DFT results

According to r²SCAN, the (001) surface of Ni2Cu3Be4Ga (P4/mmm) (no spin) has a specific surface energy of 1.3 J m⁻².
At the HSE06+D3 level, ordered Ge3Sb1.5As0.5 (Pm) shows a net spin moment of 0.0 μB per atom.
At the r²SCAN level, the (100) surface of ErScNb2Ru4 (P4/mmm) shows a specific surface energy of 2.2 J m⁻².
According to r2SCAN+rVV10, Li3Se4 (C2) has an average volume per atom of 21 Å3/atom.
At the r²SCAN level, Sr3Mg6Si5 (P6_3/m) (carriers: holes, per-atom: 0.1) shows a r2SCAN Tc for p-type doping of 0.1 holes per atom of 9.8 K, a r2SCAN-based critical temperature for superconductivity in anisotropic theory under p-type doping of 0.1 holes per atom of 10.2 K, a r2SCAN electron-phonon coupling constant λ at a doping of 0.1 holes per atom of 1.34 and a r2SCAN ωln for hole doping of 0.1 per atom of 8.0 meV.
According to r²SCAN, HfTa2As2Se (P-6m2) has a bulk modulus of 160 GPa.
In the lab, K2FeO4 (Pnma) shows a density of 2.829 g/cm³. At the HSE06 level, potassium ferrate (Pnma) shows a calculated Eg (direct) of 3.62 eV, a ρ of 2.78 g/cc and a decomposition energy ΔEd (compound minus competing phases) of 116 meV/atom.
According to r²SCAN, Na3HTe (Pnma) has a shear modulus of elasticity of 12 GPa and a modulus of elasticity of 29 GPa.
At the r²SCAN level, SrHg4Cd (P-6) shows a ρ of 10.51 g/cc, a decomposition energy ΔEd (compound minus competing phases) of 36 meV/atom, an energy of cohesion of 1.08 eV/atom and a D(EF) of 0.35 per eV per atom.
At the an independent-particle absorption spectrum (r2SCAN+rVV10, shifted to HSE06's gap) level, BaCu2O4 (Cmmm) shows a calculated blueshift of the optical absorption onset from the electronic band gap of 0.53 eV, a birefringence value (Δn) at λ = 589 nm of 0.773 and a real part of the complex refractive index at 589 nm of 2.19.
At the r²SCAN level, Ca6NbO8 (Cmmm) shows a bulk modulus of 110 GPa.
At the r²SCAN level, ZrMnCo4Zn2 (R-3m) shows a calculated bandgap of 0.0 eV.
At the r2SCAN+rVV10 level, LiDy4MgHfTaO12 (P-1) shows a shear modulus of elasticity of 76 GPa and a modulus of elasticity of 195 GPa.
At the strained cells' levels (r2SCAN, without spin-orbit coupling) level, Sr3As4 (Fdd2) (temperature: 600, bands: hse06, carriers: electrons, doping: 19) shows a conduction-band deformation potential of 2.3 eV.
Measurements on W2O5 (phase not stated) find a formation enthalpy of -1410 kJ/mol (298 K). At the r2SCAN+U level, W2O5 (C2/c) shows a heat of formation of -2.1 eV/atom.
According to r2SCAN+rVV10, Tl4RaSe7 (Cmm2) (non-spin-polarized) has a heat of formation of -0.6 eV/atom.
At the r²SCAN level, Ta2MoCN2 (P3m1) shows a calculated bandgap of 0.0 eV.
At the HSEsol level, CsZn2AlTe4 (P2/c) shows a calculated bandgap of 3.0 eV.
At the Boltzmann equation in PET-MAD, on a structure that the potential relaxed and DFT didn't level, Pt3SnO8 (P21/c) (temperature: 300) shows an average κL at 300 K (MLIP, BTE) of 24.87 W/(m·K), a phonon thermal conductivity in the direction of highest conductivity at 300 K from Boltzmann transport calculations with an ML potential of 30.02 W/(m·K), a smallest principal value of the MLIP-based BTE lattice thermal conductivity tensor at 300 K of 21.14 W/(m·K), a max/min LTC anisotropy at 300 K (MLIP-BTE) of 1.42, a mean phonon thermal conductivity κph at 300 K for isotopically pure material (Boltzmann transport, machine-learned force field) of 25.20 W/(m·K) and an average phonon linewidth-to-frequency ratio at 300 K from the Boltzmann transport equation with a machine-learned interatomic potential of 0.63 %.
According to r2SCAN+rVV10, Cu2In4Se7 (C2) has a bulk modulus of 45 GPa.
According to r2SCAN+rVV10, Ba2CuGa3 (P-6m2) has a bulk modulus of 44 GPa.
At the r2SCAN+U level, Ba2SrMoO6 (P2_1/c) shows a calculated Eg (direct) of 2.77 eV.
According to HSE06, RuC (F-43m) has a calculated bandgap of 1.3 eV.
Experiment gives MnTe (P63/mmc) a volume of 25.25 Å³/atom (diffraction). At the r²SCAN level, zincblende manganese telluride shows an average volume per atom of 31 Å3/atom.
According to PBEsol, Au5Pb (P6/mmm) has an average volume per atom of 20 Å3/atom.
At the r2SCAN+rVV10 level, CuAlTeSe (Cc) shows a calculated Eg (direct) of 1.54 eV.
At the r2SCAN+rVV10 level, Zn4In15GaO4N16 (P1) shows a net spin moment of 0.0 μB per atom.
At the HSE06 level, KHf2SbS6 (P-31m) shows a calculated Eg (direct) of 2.81 eV.
At the Meep, on r2SCAN with the gap of HSE06 level, BaGeTeO6 (P312) shows an ER of the wire-grid polarizer (WGP) at 193 nm of 11.9 dB and a wire-grid polarizer transmittance at 193 nm of 51 %.
According to r²SCAN, RbTiF5 (Imma) has a net spin moment of 0.0 μB per atom.
Experiment gives As2Te2Se (amorphous) an optical gap of 1.2 eV (absorption gap extrapolated to 0 K). At the HSE06+D3 level, As2Te2Se (R-3m) shows a calculated bandgap of 0.7 eV.
According to r²SCAN, SrIn4O6 (Cmcm) has a smallest principal plasma frequency ħω_p of 0.76 eV, a plasma frequency anisotropy ωp,mid/ωp,max along the principal axes of 0.55, a solar absorptance αs (flat surface) of 69 %, a daylight transmittance at a film thickness of 10 nm of 79 %, a −Re(ε)/Im(ε) at a wavelength of 633 nm of 0.06 and a reflectance (633 nm) of 33 %.